DFT results

Li4CdZnIn4Se4S6 (P21/m) | r2SCAN with spin-orbit coupling | r2SCAN Rashba fraction of the CBM spin texture 0.00 % | valley splitting energy at the top of the valence band with the r2SCAN meta-GGA 0.000 meV
ScHf₂TaCo₄Sb₄ (P4̄2m) | DFT-r2SCAN | ΔE_f -0.64 eV atom⁻¹
Co3Pt5 (Cmmm), (111) surface | DFT-r2SCAN | work function φ 4.96 eV
Zn₂Pd₂W₃MoS₁₆ (Cmm2) | r2SCAN+rVV10 | net magnetization 0.00 μ_B/atom
Ag₂MgSn₂Cl₈ (C2) | DFT-HSE06 | theoretical band gap 4.09 eV
SrNi₃In₂ (P6/mmm) | DFT-r2SCAN | net magnetization 0.00 μ_B/atom
TiMnP (Pnma) | DFT-r2SCAN | bulk modulus B_0 165 GPa
RhAsSe (Pna21) | DFT-HSE06 | theoretical band gap 1.37 eV
Rb4Sr2ZrNbO7N (Pc) | r2SCAN+rVV10 | shear modulus μ 44 GPa | modulus of elasticity 110 GPa
ordered Mg₀.₅Cd₀.₅Te (Pna2₁) | r2SCAN+rVV10, without spin-orbit coupling, over all directions | effective mass of electrons 0.17 m0
Bi₈Ga₁₄TiRuO₃₆ (P2) | the Bethe-Salpeter equation (on r2SCAN's bands) | BSE binding energy of the lowest singlet exciton 0.887 eV | singlet–triplet exchange splitting of the lowest exciton 123.5 meV
NaAlSi2C3 (P42/mmc) | DFT-r2SCAN | net magnetization 0.00 μ_B/atom
K₃SrTeBr₃ (P4/mmm) | r2SCAN+rVV10 | net magnetization 0.00 μ_B/atom
BeZnGeSiAs4 (I-4) | DFT-HSE06 | theoretical smallest valence-to-conduction band separation at the same k-point 1.74 eV | theoretical energy gap including spin-orbit interaction 1.31 eV | density 4.76 g/cc | energy above the convex hull of competing phases 10 meV/atom
K₆PdPt(HSO₃)₂(SO₃)₂Cl₄ (P1) | an optimally tuned hybrid with spin-orbit coupling | theoretical band gap 5.41 eV
Ba₂In₂O₅ (I4₁22) | DFT-HSE06 | theoretical band gap 1.60 eV; vs experiment: Ba2In2O5 (Ima2): optical gap 2.94 eV (at an unstated temperature, by diffuse reflectance spectroscopy, on a polycrystal)